compound  space group  case  theory  remark  result  expt.
In3AlSb4  Cm  +1% biaxial strain in the (010) plane  PET-OMat-S+D3(BJ) (machine-learned potential)  -  volume 34 Å³ per atom  -
tetragonal indium sulfide InS  I4/mcm  -  PET-OMat-S (machine-learned potential)  -  formation energy -0.5 eV per atom  InS (Pnnm): formation enthalpy -140 kJ/mol, or -0.7 eV/atom (298 K, thermochemical tables)
HfW2CN2  P-3m1  -  PBEsol  -  density of states within about 0.2 eV of the Fermi level 0.420 states/eV per atom  -
Na3As-type Rb3As  -  (0001)-plane biaxial strain: +1%  PBE+D4  -  energy relative to the unstrained cell 0.831 meV/atom; mean in-plane stress, positive in tension 0.260 GPa  -
hexagonal niobium carbide NbC  P63/mmc  fixed NbN cell  PBEsol  -  elastic Debye temperature 671.8 K  unstrained NbC (Fm-3m): Debye temperature 761 K (calorimetric, per gram-atom basis, average or preferred value, low-temperature heat capacity)
α-MgCl2  -  (0001)-plane biaxial strain: +1%  PBE+D3(BJ)  -  energy relative to the unstrained cell 1.109 meV/atom; mean in-plane stress, positive in tension 0.834 GPa  -
orthorhombic cesium calcium vanadium fluoride CsCaVF6  Imma  -  PBE+U  -  largest spin moment on one atom 1.890 μB  -
VSSe  -  freestanding sheet  r2SCAN  doubtful  net magnetic moment 0.3 μB per atom  -
rhombohedral Ni3TeO6  R3  -  PET-OMat-S (machine-learned potential)  -  volume 11 Å³ per atom  volume 10.37 Å³/atom (292 K, diffraction)
trigonal Cd6S2Se3Te  P31m  +2.4% uniaxial strain parallel to [0001]  Stillinger-Weber (force field)  -  volume 28 Å³ per atom  -
simple cubic Si  -  relaxed from R-3m  rev-vdW-DF2  -  volume 16 Å³ per atom  Si (Fd-3m): volume 20.02 Å³/atom (300 K, diffraction)
rhombohedral Pb5Sn2S5Se2  R3m  +3% (10-10) biaxial strain, out-of-plane dimension fixed  PBE  -  hole mass (harmonic mean over directions) 0.216 m_e; energy relative to the unstrained cell 12.20 meV/atom; mean in-plane stress, positive in tension 2.153 GPa  -